We ran r²SCAN+D3(BJ) on Te-I and found that its C44 is 31.58 GPa, its ν_VRH is 0.218, its longitudinal sound velocity v_l (polycrystalline) is 2.638 km s⁻¹, its transverse sound velocity v_t of the polycrystalline aggregate is 1.585 km s⁻¹ and its Debye temperature (elastic) is 160.5 K. Experimentally, it has a C44 of 31.2 GPa (trigonal, single crystal), a Poisson's ratio of 0.33 (hexagonal), a longitudinal speed of sound of 2610 m/s, a transverse speed of sound of 1.41 km/s (polycrystal, 98% dense, ultrasonic pulse-echo) and a Debye temperature of 153 K (low temperature limit). We ran DFT (LDA) on In2AuGaP4 (Pmm2, #25) (+2.4% biaxial strain in the (100) plane) and found that its electronic density of states near the Fermi level (within about 0.2 eV) is 0.390 states/eV per atom. We ran DFT-r2SCAN on W3Mo5N8 (P-3m1) (at 12 GPa) and found that its electronic density of states near the Fermi level (within about 0.4 eV) is 0.339 states/eV per atom. When NbAsO5 (P4/nmm, #129) (-1% uniaxial strain along [110]) is calculated with DFT-PBE, the effective mass of electrons is 0.50 m₀. We ran PBE+U on TlMnSnF7 (Cmcm) and found that its a-axis length is 6.707 Å, its length of lattice vector b is 11.16 Å and its c-axis lattice parameter is 8.349 Å. We ran DFT-PBEsol on WNb2VO8 (Pm) (+3% uniaxial strain along [100]) (remark: doubtful) and found that its electronic density of states near the Fermi level (within about 0.4 eV) is 0.462 states/eV per atom. We ran PET-MAD-S 1.6 (machine-learned potential) on AlSb (Pa-3) and found that its ΔE (vs. P1 phase) is -248.8 meV per atom. We ran DFT-PBEsol on CdSnO2 (P4mm, #99) (at 1 GPa) and found that its theoretical minimum direct band gap is 1.004 eV. We ran PET-MAD-S 1.6 (machine-learned potential) on ordered Al0.25Ga0.75N (Cm, #8) and found that its cell volume per atom is 11.1 A^3/atom. We ran DFT-PBEsol on CdCl2 (Pnnm, #58) (on the lattice of CaCl2) and found that its softest optical mode frequency at q = 0 (negative if unstable) is 42.29 cm^-1, its ε_∞ (isotropic average) is 3.852 and its polarization-averaged long-wavelength refractive index is 1.962. In the lab, unstrained CdCl2 (R-3m) shows a refractive index of 1.85 (at 589 nm, middle principal value). When SnGe3Si2N8 (Pm) (+0.8% uniaxial strain along [100]) is calculated with mBJ, the theoretical electronic band gap is 3.44 eV. We ran PBE+U on ordered Hf0.5Zr0.5O2 (Cmmm, #65) and found that its theoretical minimum direct band gap is 3.478 eV. When distorted inverse spinel LiCuVO4 (-4.5% biaxial strain in the (010) plane) is calculated with DFT-PBEsol, the a-axis length is 5.384 Å, the length of lattice vector b is 5.939 Å, the c-axis lattice parameter is 8.318 Å, the mass per unit volume is 4.631 g/cm^3, the average nearest-neighbour interatomic distance is 1.790 Å and the d_min(O–first shell) is 1.676 Å. In experiments on LiCuVO4 (Imma), a = 5.652, b = 5.81, c = 8.75 Å (diffraction, on the paper's own axes). When NiZrO3 (R-3) is calculated with PBE+U, the a-axis length is 5.358 Å and the c-axis lattice parameter is 14.11 Å. When MnPtPdNi (Pmmm, #47) is calculated with PET-OMat-S (machine-learned potential) (remark: without LO-TO splitting), the ω_max(Γ) is 233 cm^-1. When a two-dimensional (2D) nanosheet of PtSSe (+1.5% biaxial strain in its plane) is calculated with DFT (LDA), the conduction band minimum below the vacuum level is 4.74 eV. We ran PBE+D4 on tridymite-type AlPO4 (P63mc, #186) (-1.2% biaxial strain in the (0001) plane) and found that its directionally averaged hole effective mass (harmonic mean) is 1.620 m₀, its strain energy E_s is 3.216 meV per atom and its average in-plane stress (tensile positive) is -2.422 GPa. We ran vdW-DF-cx on NaBiO2 (P4mm) (remark: doubtful) and found that its directionally averaged hole effective mass (harmonic mean) is 1.681 m₀. When Mg6Zn2CN (P4/mmm, #123) (+1.6% biaxial strain in the (100) plane, other dimensions held) is calculated with PET-OMat-S (machine-learned potential), the strain energy E_s is 4.042 meV per atom and the average in-plane stress (tensile positive) is 2.350 GPa. We ran SevenNet-l3i5 (machine-learned potential) on AlSbO4 (P3221, #154) and found that its cell volume per atom is 16.1 A^3/atom. When SnWO5 (I4mm, #107) (at 20 GPa) is calculated with DFT-HSE06, the theoretical electronic band gap is 1.57 eV. When CePtIn (P-62m, #189) is calculated with DFT (LDA), the theoretical electronic band gap is 0.00 eV. Measurements on it find a band gap of 0 eV (a metal, no gap). We ran DFT-PBE on LaAl2B (P6222) and found that its cell volume per atom is 18.8 A^3/atom. When PF5 (P63/mmc, #194) is calculated with rev-vdW-DF2, the cell volume per atom is 13.1 A^3/atom.